Computed values

Compound & Space group & Case & Theory & V/N [Å³ per atom] & experiment \\
\hline
CrCuTe4 & No. 10 & - & hybrid DFT (HSE06) & 27 & - \\
NaYRuH6 & No. 216 & - & DFT (PBEsol) & 9 & - \\
Nb2CSb MAX phase & - & - & HISS & 16 & - \\
Mg2Cd3S5 & Imm2 & -1% biaxial strain in the (100) plane & DFT (LDA) & 23 & - \\
Nb3Mo3RuRh & No. 25 & - & hybrid DFT (HSE06) & 16 & - \\
SbAl3P4 & P3m1 & - & hybrid DFT (HSE06) & 23 & - \\
BeZnBr4 & No. 23 & - & r²SCAN+D3(BJ) & 29 & - \\
NaGaO2 & No. 166 & - & MACE-MPA-0 (machine-learned potential) & 13 & NaGaO2 (Pna21): volume = 13.12 Å³/atom (diffraction) \\